Calculated properties

## NiTeO4 (#13), temperature: 300
Boltzmann equation in r2SCAN results
mean phonon Γ/ω (r2SCAN, 300 K): 0.9 %
r2SCAN coherence fraction κC/(κP + κC) at 300 K: 1.46 %

## MgB (#166), (0001) facet
r2SCAN+rVV10 results
electron work function: 4.28 eV

## chalcopyrite BeSnAs2, bands: hse06, direction: fastest, kelvin: 600, field: 100, length: 50, height: 1.0
ensemble Monte Carlo (on r2SCAN's valleys corrected by HSE06, with an input set by hand) results
remark: with an input chosen by hand, with couplings borrowed from higher states
Monte Carlo electron mobility along the field at 600 K: 170 cm² V⁻¹ s⁻¹

## TiW3 (Immm), (112) surface
DFT-r2SCAN results
electron work function: 4.80 eV

## BiCoTeO6 (#163)
DFT-HSE06 results
computed smallest direct gap: 3.38 eV

## Ba3AlAs3 (#64)
DFT-r2SCAN results
average volume per atom: 32.9 A^3/atom
experimental value: volume 32.33 Å³/atom (200 K, diffraction)

## Sc3Pd5 (#65)
DFT-r2SCAN results
formation energy per atom: -0.90 eV atom⁻¹

## Fe3Co4Ge (#123)
r2SCAN, with independent particles results
imaginary refractive index k of the film at 248 nm: 2.06
film refractive index at 248 nm: 1.45

## kagome-staircase nickel orthovanadate, (131) facet
DFT-r2SCAN results
surface energy per unit area: 1.11 J m⁻²

## V6Ni16Si7 G-phase, (111) facet
DFT-r2SCAN results
surface energy per unit area: 2.27 J m⁻²

## B2 ScRu (#221)
revTPSS results
formation energy per atom: -0.48 eV atom⁻¹
experimental value: formation enthalpy -89 kJ/mol, or -0.461 eV per atom (give or take 0.023, by direct synthesis calorimetry)

## CuVSbO6 (#7), temperature: 300
Boltzmann equation in PET-OMat, on a structure that the potential relaxed and DFT didn't results
average phonon broadening relative to mode frequency at 300 K from the BTE with a machine-learning force field: 2.99 %
relative coherence contribution to the lattice thermal conductivity at 300 K (BTE, machine-learned potential): 14.93 %
relative contribution of four-phonon processes to the scattering of heat-carrying modes at 300 K, from the Boltzmann transport equation with a machine-learned potential: 7.2 %
MFP below which phonons contribute 50% of κ_lat at 300 K (ML potential, BTE): 21.3 nm